Within DFT (PBE), tetragonal ordered Zr₀.₅Hf₀.₅N (space group P4/mmm) is found to have a ΔHf of -1.72 eV per atom.
Within DFT (PBE), Pd2Te2SeS (space group Pm) is found to have a ΔHf of -0.27 eV per atom.
Within DFT-LDA, tetragonal CuScGaC₂ (space group P4̄m2) is found to have a ΔHf of 0.60 eV per atom.
rhombohedral Ti₄WC₅ (space group R3̄m) was studied in PET-OMat-S (machine-learned potential), where its ΔHf equals -0.72 eV per atom.
Within DFT (PBE), orthorhombic lanthanum dititanate (space group Cmc2₁) (remark: doubtful: it includes the strain energy of another functional's geometry) is found to have a ΔHf of -3.30 eV per atom.
Within r2SCAN+D3(BJ), In7GaTe4Se4 (space group Pm) is found to have a ΔHf of -0.52 eV per atom.
Within SevenNet-l3i5 (machine-learned potential), hexagonal Ba₂CuSe₃ (space group P6̄) is found to have a ΔHf of -1.14 eV per atom.
Within PBE+D3(BJ), trigonal Ag₂CdGeO₄ (space group P3̄m1) is found to have a ΔHf of -0.63 eV per atom.
monoclinic Ag₇CuNi₄Sn₄ (space group Pm) was studied in DFT-LDA (remark: doubtful: it includes the strain energy of another functional's geometry), where its ΔHf equals 0.09 eV per atom.
YScAlN3 (space group C2/m) was studied in DFT (PBE) (remark: doubtful: it includes the strain energy of another functional's geometry), where its ΔHf equals -1.61 eV per atom.
Within DFT (PBE), rhombohedral Sr₂Au₃Sb₃O₈ (space group R32) is found to have a ΔHf of -1.06 eV per atom.
CdSn3O4 (space group P4mm) was studied in rev-vdW-DF2, where its ΔHf equals -1.26 eV per atom.
orthorhombic ordered Hf₀.₇₅Ti₀.₂₅O₂ (space group Cmmm) was studied in MACE-MPA-0 (machine-learned potential), where its ΔHf equals -3.46 eV per atom.
Within DFT (r2SCAN), 6H-silicon carbide (remark: doubtful: it includes the strain energy of another functional's geometry) is found to have a ΔHf of -0.36 eV per atom. Experiment gives it a formation enthalpy of -65.2 kJ/mol (6H, 298 K).
Within r2SCAN+rVV10, triclinic NiZnO₂ (space group P1) (remark: doubtful: it includes the strain energy of another functional's geometry) is found to have a ΔHf of -1.27 eV per atom.
Within SevenNet-l3i5 (machine-learned potential), rhombohedral HfSi₃O₈ (space group R3m) is found to have a ΔHf of -2.87 eV per atom.
Within DFT (PBE), hexagonal tin monotelluride (space group P6̄m2) is found to have a ΔHf of -0.16 eV per atom. Measurements on SnTe (NaCl structure (B1), Fm-3m) find a formation enthalpy of -61.2 kJ/mol (298 K).
trigonal SrHfBr₂ (space group P3̄m1) was studied in DFT (PBEsol), where its ΔHf equals -0.81 eV per atom.
trigonal InGaAlP₃ (space group P3m1) was studied in MACE-MPA-0 (machine-learned potential), where its ΔHf equals -0.40 eV per atom.
monoclinic SnGeSSe (space group Pm) was studied in DFT-LDA (remark: doubtful: it includes the strain energy of another functional's geometry), where its ΔHf equals -0.37 eV per atom.
rhombohedral ordered GaP₀.₄As₀.₆ (space group R3m) was studied in PBE+D3, where its ΔHf equals -0.39 eV per atom.
Within DFT (r2SCAN), zinc-blende germanium carbide (space group F4̄3m) is found to have a ΔHf of 0.31 eV per atom.
monoclinic HfTaMoSi₆ (space group P2) was studied in PBE+rVV10L (remark: doubtful: it includes the strain energy of another functional's geometry), where its ΔHf equals -0.50 eV per atom.
gamma-gallium(II) selenide (space group R3m) was studied in DFT-LDA, where its ΔHf equals -0.57 eV per atom. In the lab, GaSe (P-6m2) shows a formation enthalpy of -159 kJ/mol (298 K).